First-principles data

Formula	Space group	Method	Result	measured
trigonal CPb2Sn	#156	PET-OMAD-S (machine-learned potential)	G_VRH 8.22 GPa; E_Hill 23.27 GPa; C11 69.02 GPa; C12 30.47 GPa; C13 33.86 GPa; C33 81.27 GPa	-
paraelectric lithium tantalate	-	HSE06@PBE	computed band gap 5.17 eV	LiTaO3 (R3c): band gap = 4.7 eV
Sn2SSe	Pmn21	GW (G₀W₀@PBE)	computed band gap 1.01 eV	-
tetragonal strontium titanate	#99	revPBE	V/N 12.5 Å³/atom	SrTiO3 (Pm-3m): volume = 11.91 Å³/atom (diffraction)